Computed values

crystal & space group & case & functional & remark & result & expt. \\
\hline
η2-AlCu & C2/m & +3% biaxial strain in the (001) plane & DFT-PBEsol & - & volume 14.2 Å³/atom & unstrained AlCu (C2/m): volume = 14.03 Å³/atom (diffraction) \\
Fe₂Ni & I4/mmm, tetragonal & initial symmetry I4/mmm & WC & - & volume 11.0 Å³/atom & - \\
HfVO₄ & P2₁, monoclinic & spins antiparallel between neighbouring (010) planes & DFT-PBE & - & volume 10.5 Å³/atom & - \\
ordered Hf₀.₅Zr₀.₅O₂ & P4̄m2, tetragonal & (001) biaxial strain, ε = +0.8% & DFT-PBE & - & calculated smallest direct gap 4.226 eV & - \\
CsSrBr3 & Pnma & -0.75% uniaxial strain along [010] & DFT-PBEsol & - & volume 39.4 Å³/atom & - \\
Ca₂CuFeO₄ & P4/mmm, tetragonal & - & SevenNet-l3i5 (machine-learned potential) & - & shear modulus (Hill average) 55.00 GPa; Young's modulus (Hill average) 142.1 GPa; elastic constant C11 256.0 GPa; elastic constant C12 142.9 GPa; elastic constant C13 32.64 GPa; elastic constant C33 164.6 GPa & - \\
CoCrCl₆ & - & atomically thin sheet & DFT-PBEsol & - & lattice constant a 5.805 Å; mean distance to the nearest neighbour 2.241 Å; height between the outermost atoms 2.574 Å; shortest distance from Cl to its first shell of neighbours 2.231 Å; longest distance from Cl to its first shell of neighbours 2.313 Å & - \\
ordered Ge₀.₂₅Si₀.₇₅O₂ & Pmmm, orthorhombic & ε_[001] = -0.5%, uniaxial & PBE0@PBE & - & calculated band gap 6.79 eV & - \\
Cd4Se3Te & Cm & +3.38% shear strain between [010] and [100] & PET-OMAD-S (machine-learned potential) & - & energy relative to the unstrained cell 1.069 meV/atom; shear stress 0.344 GPa & - \\
BaSrTiSnO6 & F-43m & -3% biaxial strain in the (001) plane & rigid-ion Morse (force field) & - & volume 12.7 Å³/atom & - \\
rutile MnF2 & P42/mnm & - & DFT-r2SCAN & - & volume 13.0 Å³/atom & volume = 13.11 Å³/atom (diffraction) \\
ordered Cd₀.₅Hg₀.₅S & P4̄m2, tetragonal & (001) biaxial strain, ε = -1.5% & DFT-PBE & without LO-TO splitting & top optical phonon 270 cm-1 & - \\
ordered Sn₀.₅Ge₀.₅O₂ & Cmmm, orthorhombic & - & MACE-MPA-0 (machine-learned potential) & - & bulk modulus 190 GPa & - \\
ordered Mg₀.₅Zn₀.₅O & P6̄m2, hexagonal & ε_[0001] = +1.6%, uniaxial & revPBE+D3(BJ) & - & calculated band gap 1.52 eV & Mg0.5Zn0.5O (alloy): band gap = 4.5 eV (film, metastable solid solution) \\
15R-SiC & - & - & DFT-HSE06 & - & calculated smallest direct gap 4.301 eV & SiC (cubic, F-43m): smallest direct gap = 6.0 eV (300 K) \\
NaCl-type MgSe & - & - & GW (G₀W₀@PBE) & - & calculated band gap 2.90 eV & MgSe (zincblende, F-43m): band gap = 4.0 eV \\